[DFT-HSE06] Y₃InS₆ (space group Cmc2₁, orthorhombic): cell volume per atom = 23.5 Å³/atom
[DFT-HSE06] Zr₂TiCo₂Si₃ (space group Cmc2₁, orthorhombic), (001) plane strained biaxially by +1%: calculated E_gap = 0.00 eV
[DFT-r2SCAN] LaAgAsF (space group P4/nmm): ΔH_f = -2.14 eV per atom
[DFT-PBEsol] La₂NiZrO₆ (space group R3̄, rhombohedral) (remark: not the ground state; doubtful): electron effective mass = 1.24 mₑ
[rVV10] C₉H₆FNO₃Te (space group P1̄, triclinic) (remark: doubtful: two programs disagree under rVV10): electron effective mass = 3.18 mₑ
[DFT-r2SCAN] CoSn₈ (space group P6̄2m, hexagonal): cell length a = 8.081 Å, lattice constant c = 4.016 Å, crystal density = 7.375 g/cm3, mean distance to the closest neighbouring atom = 2.853 Å
[DFT-PBEsol] δ′-dititanium nitride, (110) plane strained biaxially by +2.25%: cell volume per atom = 12.7 Å³/atom [experiment: unstrained Ti2N (I41/amd): volume = 12.58 Å³/atom (diffraction)]
[MVS] 4H-germanium (space group P6₃/mmc, hexagonal), [112̄0], [11̄00] shear strain component = +4.5%: median optical excitation energy = 4.197 eV
[DFT-r2SCAN] Mg₃Pb₃Cu₄In₄ (space group Cm, monoclinic), Cm-type order, 88% pairs of dissimilar atoms: density of states within about 0.4 eV of the Fermi energy = 0.324 states/eV per atom
[mBEEF] β-lithium orthophosphate (space group Pmn2₁, orthorhombic), under uniaxial strain of -3% in the [100] direction, other dimensions fixed: E_strain = 4.578 meV atom⁻¹, uniaxial tensile stress (negative in compression) = -5.031 GPa
[DFT-HSE06] MgBeSi₂P₄ (space group I4̄, tetragonal): cell volume per atom = 18.6 Å³/atom
[PBEsol+DMFT] Nb₂Ru₇Co₃ (space group Pm, monoclinic): largest lasting magnetic moment of any d shell in the paramagnetic regime = 0.444 Bohr magnetons, largest instantaneous d-shell moment m_inst = 1.726 Bohr magnetons, quasi-particle mass in units of the bare band mass = 1.357